First-principles data

[HSEsol] Ba3Mo2O7 in I4/mmm: calculated least direct gap = 1.29 eV, calculated band gap with spin-orbit coupling = 1.21 eV, density = 6.91 g/cm³, energy above competing phases = -13 meV/atom
[the RPA on the rivals' mixture (on r²SCAN's orbitals)] orthorhombic CsPbLaF6 in Imm2, orthorhombic: energy above the rivals' mixture by the RPA = 49 meV per atom
[r²SCAN] rhombohedral BaCa2(AsO4)2 in R-3, rhombohedral: lattice thermal conductivity in its best direction at 300 K by the Boltzmann equation in r2SCAN = 2.21 W/(m K)
[r²SCAN] TiNb2O6 in P321: energy of formation = -2.94 eV/atom
[r²SCAN, from the optical spectrum] tetragonal La2CuBi4 in P-4m2, tetragonal: plasma energy of the free electrons = 4.83 eV
[r²SCAN+U] melilite Sr2CoSi2O7: net moment = 0.00 μB/atom; vs experiment: saturation moment per atom = 0.2917 μB (single crystal, in a saturating field, 2 K, high-field magnetization up to 32 T)
[r²SCAN] CaRu2Si2 in I4/mmm: net moment = 0.00 μB/atom
[r²SCAN+rVV10, an upper bound] BeTe in F-43m: depth of the polar well = 0.0 meV per atom, barrier to reversing the polarisation = 0.0 meV per atom
[Boltzmann equation in r²SCAN+rVV10] tetragonal ZnSiSb2 in I-42d, tetragonal: share of the lattice thermal conductivity that is tunnelling between modes at 300 K by the Boltzmann equation in r2SCAN = 0.62 %, ratio of the best direction's lattice thermal conductivity to the worst's at 300 K by the Boltzmann equation in r2SCAN = 1.07, lattice thermal conductivity in its worst direction at 300 K by the Boltzmann equation in r2SCAN = 20.50 W/(m K), mean width of the phonons, as a share of their frequency, in r2SCAN with dispersion forces at 300 K = 0.6 %, mean lattice thermal conductivity at 300 K by the Boltzmann equation in r2SCAN = 21.42 W/(m K)
[full matrix elements in PBEsol, on HSE06's bands] 4H-zinc sulphide in P6_3mc, hexagonal: electron mobility from full matrix elements = 470 cm²/(V s)
[r²SCAN] orthorhombic Zr4InGe7 in Pmm2, orthorhombic: shear modulus = 76 GPa, Young's modulus = 187 GPa
[HSE06] Lu2WO6 in P2/c: calculated band gap = 4.81 eV